Computed values

1. GaAl3N4 (Cm), under biaxial strain of -2.25% in the (001) plane: DFT (PBEsol) longest distance from N to its first shell of neighbours 1.933 Å, strain normal to the (001) plane 1.587 %
2. NaSrNbBiO6 (F-43m): DFT (PBEsol) formation energy -2.11 eV per atom
3. LiMn2Se4 (Fd-3m): rSCAN density of states within about 0.4 eV of the Fermi level 0.353 states/eV per atom, spin polarisation near the Fermi level 98.86 %, largest spin moment on one atom 3.643 μB
4. Cs2MnTe2 (Ibam), uniaxial strain ε = -3% along [010]: SCAN net magnetic moment 1.00 μB per atom
5. L12 Ni3Fe (Pm-3m): PW91 volume 11.1 Å³ per atom [lab value: volume 11.14 Å³/atom (diffraction)]
6. Fe7Pd (Cmmm): PET-OMat-S (machine-learned potential) volume 12.2 Å³ per atom
7. westerveldite (FeAs), under biaxial strain of -0.8% in the (001) plane: DFT (PBEsol) calculated band gap 0.00 eV [lab value: unstrained FeAs (Pnma): band gap 0 eV (metallic, no gap)]
8. YInN2 (R-3m): HSE06 hybrid DFT calculated band gap 2.70 eV
9. BaSrHfPbO6 (F-43m), on the lattice of BaSrHfTiO6: DFT (PBEsol) (remark: doubtful) mean electron effective mass 0.36 electron masses
10. alpha2-Ti3Al: MEAM (force field) lowest optical phonon at the zone centre (negative if imaginary) 129.8 cm⁻¹
11. Sb2Te3, sheet: revPBE electron affinity 4.33 eV
12. TiSnSi2O8 (C2), on the lattice of SnSi2GeO8: r2SCAN meta-GGA hole mass (harmonic mean over directions) 3.306 m_e
13. Ta2SnTiO8 (I-42m): PBE+U calculated band gap 0.57 eV
14. Lu2AsN2 (I4/mmm), pressure: 2 GPa: DFT (PBEsol) calculated band gap 0.00 eV
15. SrPbRu2O6 (Amm2), +2.4% (001) biaxial strain, out-of-plane dimension fixed: DFT (PBEsol) density of states within about 0.2 eV of the Fermi level 0.581 states/eV per atom, energy relative to the unstrained cell 17.61 meV/atom, mean in-plane stress, positive in tension 9.556 GPa
16. PbSrTi2O6 (Amm2), keeping the BaSrTi2O6 lattice: TPSS calculated smallest direct gap 1.891 eV
17. CaCu5-type YCo5, under biaxial strain of +2.25% in the (0001) plane: DFT (PBEsol) strain normal to the (0001) plane -1.865 %
18. HfRuSi (F-43m), keeping the VRuSi lattice: SevenNet-l3i5 (machine-learned potential) (remark: without LO-TO splitting) highest zone-center phonon frequency 283 cm⁻¹
19. TaWMo6 (Pm), under biaxial strain of -0.5% in the (001) plane: DFT (PBEsol) density of states within about 0.2 eV of the Fermi level 0.551 states/eV per atom, energy relative to the unstrained cell 1.200 meV/atom, mean in-plane stress, positive in tension -2.202 GPa
20. half-Heusler YNiBi: revPBE shear modulus (Hill average) 47.11 GPa, Young's modulus (Hill average) 117.1 GPa, elastic constant C11 155.3 GPa, elastic constant C12 36.21 GPa, elastic constant C44 40.25 GPa
21. Ta2Nb3VN6 (P3m1), P3m1 chemical order, 5% hetero-pairs: r2SCAN meta-GGA density 10.22 g/cm³, mean distance to the nearest neighbour 2.195 Å, lattice constant a 2.921 Å, lattice constant c 34.10 Å
22. Au (Fm-3m), +1.6% biaxial strain in the (001) plane: DFT (PBEsol) density of states within about 0.2 eV of the Fermi level 0.285 states/eV per atom, mean Fermi velocity 13.38 10⁵ m/s, energy relative to the unstrained cell 0.316 meV/atom, mean in-plane stress, positive in tension 0.432 GPa
23. MgZnCl4 (P2/m): HSE06@PBE calculated smallest direct gap 5.732 eV
24. HfFeSe (F-43m), [111] axis strained by +2.4%, remaining dimensions unchanged: PET-OMAD-S (machine-learned potential) energy relative to the unstrained cell 5.530 meV/atom, uniaxial stress, positive in tension 4.613 GPa